Computed values

PBEsol+D3 predicts that GeSi₂N₄ (Imma) has a theoretical electronic band gap of 1.8 eV.
DFT-PBE predicts that Fe₆GeSi (P4/mmm) (under biaxial strain of +2% in the (001) plane) has a theoretical electronic band gap of 0.0 eV.
PBEsol+D3(BJ) gives Cd4GeSiO8 (P3m1) a theoretical electronic band gap of 1.1 eV.
PBE0 predicts that Zn₆GaAl₃O₁₂ (Cm) (uniaxial [001] strain of +1%) has a theoretical electronic band gap of 3.9 eV.
PBE0 gives In₃P₂As (P3m1) (under biaxial strain of -2% in the (0001) plane) a theoretical electronic band gap of 1.8 eV.
DFT-PBE predicts that TaVS5 (Pm) (at 9 GPa) has a theoretical electronic band gap of 0.0 eV.
DFT-PBE predicts that Cd2SSe (P4/mmm) has a theoretical electronic band gap of 0.0 eV.
DFT-HSE06 gives wurtzite boron arsenide (P6₃mc) a theoretical electronic band gap of 1.9 eV. Measurements on BAs (zincblende, F-43m) find a band gap of 1.83 eV (single crystal, UV-Vis transmission).
HSE06@PBE predicts that a sheet of In4Te2SeS (+0.75% uniaxial strain along a shortest lattice vector) has a theoretical electronic band gap of 1.6 eV.
GW (G0W0@PBE) gives B2 cesium bromide (under biaxial strain of -2.4% in the (110) plane) a theoretical electronic band gap of 6.9 eV. In the lab, unstrained CsBr (Pm-3m) shows a band gap of 7.3 eV.
PBE0 gives CuAu-ordered Ga2AsSb (P-4m2) (-2.4% biaxial strain in the (001) plane) a theoretical electronic band gap of 1.2 eV. Experiment gives unstrained GaAs0.5Sb0.5 (alloy, F-43m) a band gap of 0.81 eV.
HSE06@PBE predicts that LuYAl₂O₆ (P4/mmm) (at p = 1.5 GPa) has a theoretical electronic band gap of 4.8 eV.
HSE06@PBE gives InGaSe₃ (C2/m) a theoretical electronic band gap of 1.7 eV.
HSE06@PBE gives bixbyite In2O3 (Ia-3) a theoretical electronic band gap of 2.3 eV. As measured, In2O3 (Ia-3) has an optical gap of 3.75 eV (undoped).
HSEsol predicts that Mg₃O₂Se (P3̄m1) (lattice fixed to that of Mg₃O₂S) has a theoretical electronic band gap of 0.0 eV.
DFT-PBE gives NaSbSeTe (R3m) a theoretical electronic band gap of 0.8 eV.
HSE06@PBE gives Al₄SbAs₃ (P4̄3m) (under biaxial strain of +1.5% in the (001) plane) a theoretical electronic band gap of 1.2 eV.
DFT-PBE predicts that Mg₂CdZnTe₄ (Pm) has a theoretical electronic band gap of 1.4 eV.
PBE+D3(BJ) predicts that copper(II) selenide (P4/nmm) (uniaxial [100] strain of -0.75%) has a theoretical electronic band gap of 0.0 eV.
DFT-PBEsol predicts that Na2CO3 (C2/m) (+2.4% biaxial strain in the (001) plane, other dimensions held) has a theoretical electronic band gap of 3.6 eV.
rev-vdW-DF2 gives a free-standing 2D crystal of Pt₃SSe₂Te₃ a theoretical electronic band gap of 0.0 eV.
DFT-HSE06 gives Hg5S3Te2 (R3m) a theoretical electronic band gap of 0.0 eV.
PW91 predicts that CrMnB₈ (C2/m) has a theoretical electronic band gap of 0.0 eV.
DFT-PBEsol gives In2Ga3ScN6 (P3m1) a theoretical electronic band gap of 0.7 eV.
PBE0@PBE gives Ge2SSe (Pmc21) a theoretical electronic band gap of 2.1 eV. In the lab, Ge2SSe (alloy, Pnma) shows a band gap of 1.38 eV (polarised absorption and photoreflectance).
HSE06@PBE gives Ga2Al2GeO8 (Cm) a theoretical electronic band gap of 4.9 eV.
DFT-PBEsol gives silica (Ima2) (+2% (001) biaxial strain, out-of-plane dimension fixed) a theoretical electronic band gap of 5.6 eV. Experiment gives unstrained SiO2 (phase not stated) a band gap of 9.0 eV (300 K).
DFT-PBEsol gives LaBN2 (P-1) (-3% biaxial strain in the (010) plane) a theoretical electronic band gap of 2.0 eV.
HSE03 gives a free-standing 2D crystal of InSbSeTe₂ a theoretical electronic band gap of 0.9 eV.
HSE06@PBE gives a sheet of InSe a theoretical electronic band gap of 2.1 eV.
DFT-PBE gives HfTi₃C₄ (P4̄3m) a theoretical electronic band gap of 0.3 eV.
GW (G0W0@PBEsol) gives gallium telluride (R3m) a theoretical electronic band gap of 0.8 eV. Measurements on GaTe (C2/m) find a band gap of 1.65 eV (room-temperature photoluminescence peak).